ZrMo3S7Te (P3m1), neutral S vacancy (site 6 of 7), 36-atom cell by GFN1-xTB (tight binding) (remark: doubtful: it relaxed to a cell whose proportions differ from the given one's by over 8%) -> DOS near EF (about ±0.4 eV) 0.207 states/eV per atom
Hf₅TiN₅ (#12), neutral N-site vacancy (V_N) (site 2 of 3), supercell of 33 atoms by HSE06 -> DOS near EF (about ±0.4 eV) 0.322 states/eV per atom
Mn8Si (I4/mmm), neutral Si-on-Mn antisite (next to 11 Mn and 1 Si), 27-atom cell by BEEF-vdW (remark: doubtful) -> degree of spin polarisation around EF -1.88 %
Mg₂PdAl (#194) by GGA-PBEsol -> lowest zone-centre optic mode frequency (negative when imaginary) 86.96 1/cm
Hf₃ZrSe₆Te₂ (#10), neutral Hf-on-Te antisite (Hf_Te), supercell of 24 atoms by r²SCAN+D3(BJ) -> average outward displacement of the defect's nearest neighbors -0.170 Å, maximum change in position of a host atom 0.312 Å
Hf₂Ta₃Nb₃C₈ (#12), N-on-C substitution (N_C) (next to 1 Hf, 2 Nb and 3 Ta), 12.5% N-doped by HSE12 -> DOS near EF (about ±0.4 eV) 0.218 states/eV per atom
L12 TiPd₃, Pt-on-Ti substitution (Pt_Ti), substituted fraction x = 1/8 by MACE-MPA-0 (machine-learned potential) -> substitutional energy 1.9 eV
LuIrAl (#189) by rev-vdW-DF2 -> DOS near EF (about ±0.4 eV) 0.607 states/eV per atom
Ba2GaAsO (P-1), neutral Ga interstitial, 30-atom cell, from the pure elements by r²SCAN -> formation enthalpy 1.4 eV
Hf6TiC5N2 (Cm), neutral N vacancy (next to 3 Hf and 3 Ti), 42-atom cell by GGA-PBEsol (remark: doubtful: the average over energy may be far from the value at the Fermi level itself, and can even change the other way) -> DOS near EF (about ±0.4 eV) 0.176 states/eV per atom
(100) Ga₂BAs₃ surface (#119), 7.5 Å thin film by HISS -> theoretical minimum direct band gap 1.630 eV
Cd₃HgSe₂Te₂ (#6), Sb-on-Se substitution (Sb_Se) (next to 3 Cd and 1 Hg), substituted fraction x = 1/8 by r²SCANh (remark: doubtful: the cell isn't fully relaxed) -> theoretical largest gap near EF 0.255 eV, theoretical HOMO-LUMO gap 0.000 eV, total spin magnetic moment of the cell 0.500 Bohr magnetons, largest single-site spin moment (m_max) 0.104 Bohr magnetons
AuAg₅In₂ (#55), Cu-on-Ag substitution (Cu_Ag) (site 3 of 3), substituted fraction x = 1/20 by r²SCAN -> unit-cell parameter a 5.923 Å, lattice parameter b 11.89 Å, unit-cell parameter c 4.130 Å, doped-site bond distance d_avg, averaged over the 12 nearest neighbours 2.906 Å, change in cell volume per atom -0.986 %
H₂PbAlO₂F₃ (#2) by HSE06 -> unit-cell parameter a 5.045 Å, lattice parameter b 6.404 Å, unit-cell parameter c 6.852 Å; vs experiment: a = 6.27, b = 6.821, c = 5.057 Å (X-ray diffraction, on the paper's own axes)
(110) FeNi₅ surface (#123), 6.9 Å thin film by r²SCAN -> average nearest-neighbor distance ⟨dNN⟩ 2.413 Å, separation of the film's two opposite outermost atomic planes 5.501 Å, min. internuclear distance 2.395 Å
FrTl3I4 (Cmmm), Mg substituting for Tl (site 1 of 2), 1 in 12 by r²SCAN -> lattice parameter b 14.41 Å, doped-site bond distance d_avg, averaged over the 6 nearest neighbours 3.002 Å, change in cell volume per atom -3.104 %
BaSrCu₂O₄ (#2) by r²SCAN (remark: doubtful: it includes the strain energy of another functional's geometry) -> E_f -1.9 eV per atom
HfTiCrIr (I4/mmm) by r²SCAN (remark: doubtful) -> Poisson's ratio from the Hill-averaged bulk and shear moduli 0.288, longitudinal sound speed in the polycrystalline material 4.784 km/s, speed of sound (shear waves, polycrystal) 2.610 km/s, θD from elastic constants 345.5 K
Co21Ga2B6 (Fm-3m), C substituting for B, 1 in 6 by r²SCAN+rVV10 -> substitutional energy 1.0 eV
WMoO₄ (#12), In-on-Mo substitution (In_Mo), substituted fraction x = 1/6 by r²SCAN-L -> DOS near EF (about ±0.4 eV) 0.352 states/eV per atom
(110) PbZrF₆ surface (#67), 6.2 Å thin film by r²SCAN -> surface formation energy 0.4 J/m^2
Ta₃Nb₅As₃P₅ (#1), Bi-on-P substitution (Bi_P) (next to 6 Nb), substituted fraction x = 1/10 by r²SCAN -> DOS near EF (about ±0.4 eV) 0.224 states/eV per atom
Ca₂Pd₆Ga (#12), Cu-on-Pd substitution (Cu_Pd) (11-fold site), substituted fraction x = 1/24 by PET-OMat-S (machine-learned potential) -> substitutional energy 0.4 eV
WMoSe2Te2 (C2/m), sheet, 2 layers by HSE06+D3 -> energy of cleavage 0.4 J/m^2
FeCo4Ni2 (Cm) by r²SCAN -> magnetization M 1.6 μB per atom
IrPdNi₂Si₂ (#99), neutral Pd-on-Ir antisite (Pd_Ir), supercell of 24 atoms by HSE06 -> DOS near EF (about ±0.4 eV) 0.210 states/eV per atom
Hf₄O, (010) film, about 14 Å thick, with tin in place of the outermost hafnium by rev-vdW-DF2 -> work function φ 4.4 eV
(110) La₄AgIn surface (#123), 5.5 Å thin film by r²SCAN+D3(BJ)-ATM -> surface formation energy 0.8 J/m^2
(100) Ru₄Rh₅ surface (#139), 8.0 Å thin film by r²SCAN+rVV10 (remark: doubtful: it includes the strain energy of another functional's geometry) -> surface formation energy 3.1 J/m^2
In₂Ga₂PAs₃ (#6), neutral P-on-In antisite (P_In) (site 2 of 4), 32-atom cell, chemical potentials of the pure elements by PET-OMat-S (machine-learned potential) -> formation enthalpy 1.8 eV
(100) KCaBrI₂ surface (#11), 17.5 Å thin film by SCAN+rVV10 (remark: doubtful: it includes the strain energy of another functional's geometry) -> surface formation energy 0.2 J/m^2
Mn₂Fe₅Co (#160) by optB88-vdW -> DOS near EF (about ±0.4 eV) 1.627 states/eV per atom